## W₃Ta₂C₂N₃ (P3m1, trigonal)
GGA-PBEsol results
DOS within ~0.2 eV of E_F: 0.176 states/eV per atom

## PrCr9Ge4 (I4/mcm)
GGA-PBE results
cell volume per atom: 14.3 Å^3/atom

## Pb₅C₄Ge (R3m, rhombohedral)
revTPSS results
remark: doubtful: it includes the strain energy of another functional's geometry
E_form: 1.28 eV atom⁻¹

## ordered ZnS₀.₂Se₀.₄Te₀.₄ (Imm2, orthorhombic)
PET-OMAD-S+D3(BJ) (machine-learned potential) results
cell volume per atom: 23.1 Å^3/atom

## ordered Ga₀.₅AlIn₀.₅O₃ (R3, rhombohedral)
GLLB-SC results
m_e*: 0.36 mₑ

## boron arsenide (BAs) (P6̄m2, hexagonal)
rev-vdW-DF2 results
cell volume per atom: 18.6 Å^3/atom
measured: BAs (F-43m): volume 13.63 Å³/atom (diffraction)

## ordered SrZr₀.₅Ti₀.₅O₃ (P4/mmm, tetragonal), 33% unlike-species pairs, P4/mmm ordering
PET-OMat-S+D3(BJ) (machine-learned potential) results
relative energy E_rel (reference: Fm3̄m ordering): 19.29 meV atom⁻¹

## Co₃Cu (R3̄m, rhombohedral)
EAM (force field) results
stiffness matrix element C44: 51.40 GPa
VRH Poisson's ratio: 0.328

## ReWSe₄ (P6̄m2, hexagonal)
GGA-PBE results
DOS within ~0.2 eV of E_F: 0.530 states/eV per atom
degree of spin polarisation around E_F: 16.85 %
maximum local spin moment: 0.416 μB

## ordered InTe₀.₅Se₀.₅ (R3m, rhombohedral)
PBE+D3(BJ) results
E_form: -0.37 eV atom⁻¹

## ordered In₀.₅Ga₀.₅ClBr (C2/m, monoclinic)
rev-vdW-DF2 results
ρ_calc: 4.274 g cm⁻³
mean nearest-neighbour (NN) spacing: 2.592 angstrom
unit-cell edge length a: 11.55 angstrom
b lattice parameter: 3.691 angstrom
unit cell dimension c: 8.176 angstrom
interaxial angle β in the conventional cell: 112.2 deg

## Zn₅MgO₆ (P3̄m1, trigonal), [112̄0] axis strained uniaxially by -2%
WC results
hole conductivity effective mass (directional harmonic mean): 1.040 mₑ
energy difference ΔE with respect to the unstrained lattice: 3.012 meV atom⁻¹
axial stress under uniaxial loading (tensile positive): -5.181 GPa

## zinc-blende Sn₀.₅Ge₀.₅
LDA results
cell volume per atom: 27.3 Å^3/atom

## ordered Ge₀.₂Si₀.₈C (R3m, rhombohedral), at a pressure of 1.5 GPa
rev-vdW-DF2 results
cell volume per atom: 10.7 Å^3/atom

## B2 MgAg
r²SCAN results
remark: doubtful
cell volume per atom: 17.9 Å^3/atom
measured: volume 17.64 Å³/atom (diffraction)

## Nb₇Zr (P2/m, monoclinic), (100) in-plane biaxial strain of -1.5%
GGA-PBEsol results
cell volume per atom: 17.8 Å^3/atom